Calculated properties

| compound | symmetry | system | theory | remark | result | measured |
|---|---|---|---|---|---|---|
| CsLaS₂ | R3̄m | - | PBEsol+U | - | mean atomic volume 31.5 Å³/atom | - |
| rock-salt CaTe | Fm-3m | - | SOGGA | - | mean atomic volume 30.9 Å³/atom | volume 31.93 Å³/atom (diffraction) |
| ZrNb₂Si₂C₅ | P3m1 | - | HSE06 hybrid DFT | - | wavenumber of the lowest-lying optical phonon at the Brillouin zone centre (negative if imaginary) 39.79 cm^-1 | - |
| Rb₂ScInI₄Br₂ | P1̄ | - | DFT (PBEsol) | - | mean atomic volume 40.1 Å³/atom | - |
| InAsS | P21/m | +2.4% uniaxial strain along [100], other dimensions held | DFT (PBEsol) | doubtful: differences from other cells or methods may come from unequal k-meshes, smearings or other settings | wavenumber of the lowest-lying optical phonon at the Brillouin zone centre (negative if imaginary) 27.88 cm^-1 | - |
| LaCo₂Si₂ | Fmmm | - | DFT (PBEsol) | - | mean atomic volume 15.6 Å³/atom | LaCo2Si2 (I4/mmm): volume 16.27 Å³/atom (diffraction) |
| Zr₂InN MAX phase | - | (0001)-plane biaxial strain: -0.75% | PET-OMat-S (machine-learned potential) | - | mean atomic volume 17.5 Å³/atom | - |
| GaB₂As₃ | I4̄m2 | - | r2SCAN meta-GGA | - | mean atomic volume 16.4 Å³/atom | - |
| BaS | P6₃/mmc | - | DFT (PBEsol) | - | mean atomic volume 31.1 Å³/atom | BaS (Fm-3m): volume 32.58 Å³/atom (diffraction) |
| Li₄Rh₄PbSi₃ | I4mm | - | OFR2 | - | electronic density of states near the Fermi level (within about 0.4 eV) 0.233 states/eV per atom | - |
| CaSi₂Al₂ | P4/nmm | - | r²SCAN+SOC | - | mean atomic volume 19.9 Å³/atom | CaSi2Al2 (P-3m1): volume 21.11 Å³/atom (diffraction) |
| Ba₂AlTaO₆ | Fm3̄m | at p = 15 GPa | r2SCAN meta-GGA | - | computed electronic band gap 4.20 eV | - |
| Hf₂TiNi | P4mm | - | MACE-MPA-0 (machine-learned potential) | - | GH 38.85 GPa; E_Hill 104.9 GPa; elastic constant C11 191.8 GPa; elastic constant C12 70.79 GPa; elastic constant C13 97.85 GPa; elastic constant C33 140.2 GPa | - |
| LiAgO | F4̄3m | - | HSE06 hybrid DFT | - | computed electronic band gap 0.18 eV | - |
| Na₄Ag₂PSb | Amm2 | - | DFT (PBEsol) | - | hole effective mass mh* harmonically averaged over directions 0.405 m0; GH 16.51 GPa; E_Hill 41.88 GPa; VRH Poisson's ratio 0.268; aggregate compressional wave velocity VP 3.577 km s⁻¹ | - |
| monoclinic Cu₂GeS₃ | - | (001)-plane biaxial strain: +1.5% | HSE06 hybrid DFT | - | computed min. direct gap 1.305 eV; energy relative to the unstrained structure 3.971 meV per atom; mean in-plane stress (negative in compression) 2.221 GPa | unstrained Cu2GeS3 (Cc): band gap 1.65 eV (powder, 295 K, quantum-efficiency edge) |
| zinc blende AlP | F4̄3m | (110)-plane biaxial strain: -0.5% | r²SCANh | - | computed min. direct gap 4.535 eV; energy relative to the unstrained structure 0.645 meV per atom; mean in-plane stress (negative in compression) -0.976 GPa | unstrained AlP (F-43m): smallest direct gap 3.56 eV (300 K) |
| VBrCl | P3m1 | - | HSE06+D3(BJ) | not the ground state | E_f -1.74 eV per atom | - |
| ZrTaC₂ | P4mm | - | DFT (PBEsol) | - | electron-phonon resistivity at 300 K 22.4 μΩ-cm | - |
| Cs₂PbCl₂At₂ | I4/mmm | at p = 6 GPa | DFT (PBEsol) | - | mean atomic volume 35.0 Å³/atom | - |
| PdCuAl₂ | Fm3̄m | - | DFT (PBEsol) | - | electron-phonon coupling constant λ 0.342; electron mean free path λ (300 K) 16.13 nm | - |
| Sn₅Si₂C | P3m1 | at p = 8 GPa | r2SCAN meta-GGA | - | a-axis length 4.005 Å; unit-cell parameter c 13.55 Å; volumetric mass density 5.839 g/cc; nearest-neighbor distance averaged over all atoms 2.342 Å; shortest center-to-vertex distance in the C coordination polyhedron 1.871 Å; longest C bond length in the first coordination shell 1.871 Å | - |
| LaCuGa | Imm2 | - | DFT (PBEsol) | - | bulk elastic modulus 68 GPa | - |
| SrLuAgS3 | Cmcm | - | PET-OMAD-S (machine-learned potential) | - | mean atomic volume 21.6 Å³/atom | - |
| GeSb₂Se₂Te₂ | R3̄m | (101̄0)-plane biaxial strain: -1% | DFT (PBEsol) | - | wavenumber of the lowest-lying optical phonon at the Brillouin zone centre (negative if imaginary) 25.68 cm^-1 | - |
| GaAs | P6₃/mmc | - | PET-OMAD-S (machine-learned potential) | - | mean atomic volume 19.0 Å³/atom | GaAs (F-43m): volume 22.59 Å³/atom (diffraction) |
| HfIrAuIn | F-43m | - | rMS-RPBEl | - | mean atomic volume 17.9 Å³/atom | - |
| Pb3MgSeTe3 | Amm2 | - | PET-OMAD-S (machine-learned potential) | without LO-TO splitting | highest-frequency Γ mode without LO–TO splitting 180 cm^-1 | - |
| InAlGa₂O₆ | Cm | - | MACE-MPA-0+D3(BJ) (machine-learned potential) | without LO-TO splitting | highest-frequency Γ mode without LO–TO splitting 710 cm^-1 | - |
| Sc₃Zn₂Cd | P4/mmm | - | vdW-DF2 | - | electronic density of states near the Fermi level (within about 0.2 eV) 1.068 states/eV per atom | - |
| Ge₂STe | Cm | - | DFT (PBEsol) | - | a-axis length 7.129 Å; b-axis length 3.982 Å; unit-cell parameter c 6.801 Å; volumetric mass density 5.558 g/cc; nearest-neighbor distance averaged over all atoms 2.592 Å; β (conventional cell) 109.3 ° | - |
| YScIn2N4 | R-3m | at 10 GPa | MACE-MPA-0 (machine-learned potential) | - | mean atomic volume 12.3 Å³/atom | - |